Computed values

At the r2SCAN meta-GGA level, Rb$_2$V$_4$O$_9$ in P4$_2$/m, no. 84 shows a magnetization M of 0.3 μB/atom. At the GGA-PBEsol level, a two-dimensional crystal of CrAsSe$_4$ (ε$_{biax}$ = +3% in plane) shows a workfunction of 5.7 eV. According to PBE+D3(BJ), GaVTe$_4$ in P2/m, no. 10 (uniaxial strain ∥ [001]: -1.5%) has an atomic volume of 25 Å³/atom. At the SevenNet-0 (machine-learned potential) level, FeCo$_2$CSn in P4/mmm, no. 123 (+2.25% shear deformation between [001] and [110]) shows a strain energy of 0.376 meV/atom and a stress in shear of 0.473 GPa. According to GFN1-xTB (tight binding), B$_2$NAs in P-6m2, no. 187 (remark: doubtful: it relaxed to a cell whose proportions differ from the given one's by over 8%) has a lowest zone-center optical phonon frequency (negative if imaginary) of -429.2 cm-1. At the HSEsol level, AlN in P6$_3$/mmc, no. 194 shows a theoretical energy band gap of 6.2 eV. When AlN (hexagonal) is measured, the band gap is 6.2 eV (300 K, direct). At the GGA-PBEsol level, ordered Cd$_{0.25}$Mg$_{0.75}$S$_{0.75}$Se$_{0.25}$ in P3m1, no. 156 shows a static dielectric constant of 7. At the B3LYP+D3(BJ)-ATM level, CeO$_2$ in I4$_1$/amd, no. 141 shows a theoretical energy band gap of 3.8 eV. Experiment gives CeO2 (fluorite, Fm-3m) a band gap of 3.23 eV (diffuse reflectance). According to GGA-PBEsol, Na$_2$PO$_8$Cl in P3, no. 143 (uniaxial strain ∥ [0001]: -3%) has a strain energy of 0.393 meV/atom and a tension-positive uniaxial stress of -0.173 GPa. According to rigid-ion Morse (force field), GeSnO4 in P-3m1 (at 2 GPa) has an atomic volume of 24 Å³/atom. At the GGA-PBE level, ordered Zn$_{0.5}$Cd$_{0.5}$S in P4/mmm, no. 123 shows a lowest zone-center optical phonon frequency (negative if imaginary) of -88.63 cm-1. According to PBE+U, NaCr$_2$F$_7$ in C2/c, no. 15 has a maximum local spin moment of 2.900 Bohr magnetons. According to WC, ordered Zr$_{0.5}$Ti$_{0.5}$NCl in Pmm2, no. 25 (remark: doubtful: it includes the strain energy of another functional's geometry) has an E$_{form}$ of -1.8 eV per atom. At the DFT-LDA level, CSi$_3$ in P-4m2, no. 115 shows a Fermi-level density of states of 0.108 states/eV per atom. According to PBE+U, RbMnW2O8 in C2/c has a maximum local spin moment of 3.830 Bohr magnetons. At the DFT-LDA level, TaMoS$_3$Se in P3m1, no. 156 (remark: doubtful: it includes the strain energy of another functional's geometry) shows an E$_{form}$ of -1.1 eV per atom. At the rev-vdW-DF2 level, Sc$_2$Ge$_2$Te$_5$ in P-3m1, no. 164 (uniaxial strain ∥ [11-20]: +2.4%, transverse dimensions constant) shows a theoretical energy band gap of 0.7 eV. At the DFT-LDA level, SnSi2O6 in C2 (at 8 GPa) shows an effective mass of electrons of 0.46 m_0. At the r2SCAN+rVV10 level, h-BN (remark: doubtful) shows a hole conductivity effective mass (directional harmonic mean) of 1.202 m_0. At the GFN1-xTB (tight binding) level, CuAgCl$_2$ in P-4m2, no. 115 (remark: doubtful: it relaxed to a cell whose proportions differ from the given one's by over 8%) shows a lowest zone-center optical phonon frequency (negative if imaginary) of 59.08 cm-1. According to HSE06@PBE, Cs$_2$PbSnCl$_6$ in P4/mmm, no. 123 has a theoretical direct band gap of 1.992 eV. According to PBE+U, Gd$_4$CoIn in F-43m, no. 216 has a magnetization M of 4.9 μB/atom. At the MACE-MPA-0 (machine-learned potential) level, Ba3HfTi2O9 in Cmmm shows an E$_{form}$ of -3.3 eV per atom. According to WC, IrPtNi2Si4 in Pm has a theoretical energy band gap of 0.0 eV.